DFT results

Crystal & Symmetry & System & Theory & Remark & Result & measured \\
\hline
Mo$_{3}$Ge & P4/mmm & - & r2SCAN+SOC & - & mean density of states in a window of roughly ±0.2 eV centred on E$_{F}$ 0.921 states/eV per atom; average electron speed at the Fermi level 4.139 10⁵ m/s & - \\
PdCa$_{2}$O$_{4}$ & Cmmm & - & SCAN+rVV10 & doubtful & directional harmonic mean hole mass ⟨1/m$_{h}$*⟩⁻¹ 1.595 m_0 & - \\
ZnLa$_{2}$Si & Pmc2$_{1}$ & - & MACE-MPA-0 (machine-learned potential) & without LO-TO splitting & highest Γ-point phonon frequency 222 cm^-1 & - \\
ZnHf$_{2}$N & P6$_{3}$/mmc & - & LDA & - & volume 14.9 Å3/atom & - \\
SrTa2S5O & Cm & - & PBEsol & without LO-TO splitting & highest Γ-point phonon frequency 553 cm^-1 & - \\
Al$_{2}$GaN$_{3}$ & P-3m1 & at 8 GPa & PBEsol & - & theoretical bandgap energy 3.03 eV & Al2GaN3 (alloy, P63mc): band gap 4.87 eV (film, optical transmittance and reflectance) \\
ZnPd$_{3}$ & Pm-3m & - & r2SCAN-L & - & volume 14.9 Å3/atom & - \\
B3 AlAs & - & -2% biaxial strain in the (111) plane & r2SCAN+D4 & - & strain-induced change in total energy 10.29 meV/atom; mean in-plane stress σ$_{∥}$ (positive = tensile) -3.736 GPa & - \\